Computed values

Calculations on CoC2N2S2 (C2/m, no. 12) with HSEsol yield a maximum atom-resolved spin moment of 0.892 Bohr magnetons. When CoC2N2S2 (C2/m) is measured, the ordered moment is 3.018 μB (for Co, 1.5 K, powder neutron diffraction).
Calculations on Cr4AlCuS8 (I-4m2, no. 119) with RPBE yield a maximum atom-resolved spin moment of 2.749 Bohr magnetons. Experiment gives Cr4AlCuS8 (orthorhombic distorted breathing pyrochlore, Imm2) an ordered moment of 2.2 μB (for Cr, 2 K, powder neutron diffraction).
With PBEsol, we obtain for cadmium replacing indium (Cd_In) (site 2 of 2) in AlGaIn2O6 (R3, no. 146) (1-in-8 replacement) a maximum atom-resolved spin moment of 0.093 Bohr magnetons.
With PBEsol, we obtain for Co4NbTa (F-43m, no. 216) (remark: doubtful) a maximum atom-resolved spin moment of 0.192 Bohr magnetons.
With LAK, we obtain for a neutral phosphorus vacancy (V_P) (site 1 of 2) in Al4P3Sb (Amm2, no. 38) (32 atoms/cell) a maximum atom-resolved spin moment of 0.074 Bohr magnetons.
With LDA, we obtain for a VTiO4(100) slab (Cmmm, no. 65) (12.8 Å thin film) (remark: doubtful: differences from other cells or methods may come from unequal k-meshes, smearings or other settings) a maximum atom-resolved spin moment of 0.637 Bohr magnetons.
Calculations on gallium replacing aluminum (Ga_Al) in A15 AlV3 (25% Ga doping) with r2SCAN yield a maximum atom-resolved spin moment of 0.500 Bohr magnetons.
Calculations on AlTiPr2O6 (R-3, no. 148) with r2SCAN+rVV10 (remark: doubtful: the cell isn't fully relaxed) yield a maximum atom-resolved spin moment of 2.153 Bohr magnetons.
Calculations on a free-standing 2D crystal of CrVCl6 with HSE06 yield a maximum atom-resolved spin moment of 3.001 Bohr magnetons.
Calculations on Al3TiO6 (R3, no. 146) with RPBE yield a maximum atom-resolved spin moment of 0.786 Bohr magnetons.
With r2SCAN, we obtain for FeCr2O4 (Fd-3m) a maximum atom-resolved spin moment of 3.568 Bohr magnetons.
With r2SCAN, we obtain for Cr2F5 (C2/c, no. 15) a maximum atom-resolved spin moment of 3.041 Bohr magnetons. Experiment gives it an ordered moment of 3.59 μB (for Cr, the larger of two sites', assigned to Cr²⁺, at 2 K, by neutron diffraction, on a powder).
With r2SCAN, we obtain for LiNbO3-type SnMnO3 a maximum atom-resolved spin moment of 4.056 Bohr magnetons.
Calculations on a neutral aluminum vacancy (V_Al) in AlH3 (Fd-3m, no. 227) (64 atoms/cell) with PBE yield a maximum atom-resolved spin moment of 0.033 Bohr magnetons.
With rSCAN, we obtain for Ni3CoFe2O8 (R-3m, no. 166) a maximum atom-resolved spin moment of 3.971 Bohr magnetons.
Calculations on the (110) surface of EuO (Fm-3m) (8.8 Å film) with r2SCAN yield a maximum atom-resolved spin moment of 6.673 Bohr magnetons.